First-principles data

Cs2Te5 in C2/m; HSEsol; calculated band gap 1.07 eV
ZrBa2Li2S5 in C2/m, (001) biaxial strain, ε = -0.5%; DSH; calculated band gap 2.49 eV
Li3BrI2 in I4/mmm; r2SCAN+D3(BJ); calculated band gap 5.08 eV
ReW2TaP4 in C2; HSE06; calculated band gap 0.00 eV
KLaSe2 in R-3m; HISS; calculated band gap 3.34 eV
Ni4PtMn in Cmmm, -0.75% axial strain in the [100] direction; HSE12s; calculated band gap 0.00 eV
Zn4S3Se in I4/mmm; HSE06 (remark: doubtful); calculated band gap 0.36 eV
AlN in Fm-3m, (110) biaxial strain, ε = -2%; GW (G0W0 from LDA); calculated band gap 5.97 eV; vs measured: unstrained AlN (hexagonal): band gap 6.1 eV (single crystal, 6 K, m-plane crystal, exciton energy plus estimated 71 meV binding energy, polarized reflection)
SnRbSb in R3m; mBJ; calculated band gap 0.79 eV
Hf2SiGeO8 in C222; HSE06; calculated band gap 5.27 eV
Cu2MgSiSe4 in Pmn21; DD-r2SCANH; calculated band gap 2.33 eV
Al2Rh3Mo in P4/mmm; HSE12s; calculated band gap 0.00 eV
Ba3P2O2S6 in P-3m1; HSE06; calculated band gap 3.12 eV
Lu3As2Bi in P-3m1; HSE06; calculated band gap 0.00 eV
In3GaP4 in P3m1; HLE17; calculated band gap 0.86 eV; vs measured: In0.75Ga0.25P (P63mc): band gap 1.6 eV (nanostructure, 10 K, photoluminescence assigned to band-to-band emission)
HfTi3 in P63/mmc; PBEsol; calculated band gap 0.00 eV
MgAl2O4 in Cmcm, +2.25% uniaxial strain along [100], other dimensions held; r2SCAN+D3(BJ)-ATM; calculated band gap 5.95 eV
TiSe2 in P63mc; HSE06; calculated band gap 0.00 eV; vs measured: TiSe2 (1T, normal state (1x1x1), P-3m1): band gap 0.07 eV (300 K, earlier equilibrium experiments)
Ba2SiO4 in Fddd; HSE06; calculated band gap 5.59 eV
Zr3CoNi2Al3 in P-62m; r2SCAN; calculated band gap 0.00 eV
GaAl2N3 in P3m1, +2% biaxial strain in the (0001) plane; DD-r2SCANH; calculated band gap 4.80 eV; vs measured: GaAl2N3 (alloy, P63mc): band gap 4.87 eV (film, optical transmittance and reflectance)
InAl3Se4 in Pm-3m, +1.6% axial strain in the [110] direction; HSE06; calculated band gap 0.00 eV
AlInN2 in Pmc21, (010) biaxial strain, ε = -1.6%; r2SCAN; calculated band gap 1.84 eV; vs measured: Al0.5In0.5N (alloy, wurtzite, P63mc): optical gap 2.56 eV (film, sputtered on sapphire, degenerate n-type 10^20-10^21 cm-3, Burstein-Moss shifted)
Ge4Se3Te in Cmmm; r2SCAN+SOC; calculated band gap 0.00 eV